Calculated properties

CaMn3SiGe3O12 (#148), on the lattice of CaCu3SiGe3O12; MS1; calculated electronic band gap: 1.2 eV
ScAl3S4F4 (#156); r2SCAN+rVV10; calculated direct gap Eg,dir: 3.851 eV
famatinite Cu3SbS4, +0.5% uniaxial strain along [001]; HSE06 (remark: doubtful); calculated direct gap Eg,dir: 0.473 eV [experiment: unstrained Cu3SbS4 (famatinite, I-42m): band gap 0.74 eV (298 K)]
CO2 (#166); HSE06+D3; B0: 6 GPa [experiment: CO2 (I, Pa-3): bulk modulus 6.1 GPa]
HgZnSSe (#160), -1.5% biaxial strain in the (0001) plane; PET-MAD-S 1.6+D3(BJ) (machine-learned potential); mean atomic volume: 23 Å^3/atom
Ca4P2BrI (#166); r2SCAN; mean atomic volume: 29 Å^3/atom
Ca3AlO4F (#140); SevenNet-l3i5 (machine-learned potential) (remark: without LO-TO splitting); highest optical phonon frequency at Γ: 752 1/cm
Co2Ni2Cu3 (#44); MACE-MPA-0 (machine-learned potential) (remark: without LO-TO splitting); highest optical phonon frequency at Γ: 248 1/cm
C6H14P4O4Te2 (#2), +1.2% biaxial strain in the (001) plane; rVV10; electron effective mass m*: 0.97 m_0
FeTl2 (#141); PBEsol; DOS near EF (about ±0.2 eV): 1.043 states/eV per atom; spin polarization near the Fermi level: -71.13 %; largest local spin magnetic moment μ_spin: 2.379 μ_B
YNbSe4 (#15); r2SCAN (remark: doubtful: the gap is so narrow that the bands may be crossed or inverted); calculated electronic band gap: 0.1 eV
MgLa3S (#47); PBEsol; enthalpy of formation: -0.8 eV atom⁻¹
LiScPdGe (#215); SCAN (remark: doubtful: it includes the strain energy of another functional's geometry); enthalpy of formation: -0.6 eV atom⁻¹
Si2H2Cl4 (P21/c), at 2 GPa; HSE06+D3; a-axis lattice constant: 6.860 Å; b: 6.175 Å; c: 8.076 Å; volumetric mass density: 2.018 g/cc; average nearest-neighbor distance ⟨dNN⟩: 1.752 Å; d_min(Si–first shell): 1.468 Å
Hf4NbS8Te2 (#156), +2% uniaxial strain along [11-20]; PBEsol+DMFT; maximum dynamically screened moment of a d shell in the paramagnetic state: 0.312 μ_B; maximum short-time (τ = 0) d-shell moment: 1.756 μ_B; quasiparticle mass renormalization: 1.175
chalcostibite CuSbS2 (#62), -2.4% uniaxial strain along [010]; HSE06; mean atomic volume: 21 Å^3/atom [experiment: unstrained CuSbS2 (Pnma): volume 20.70 Å³/atom (diffraction)]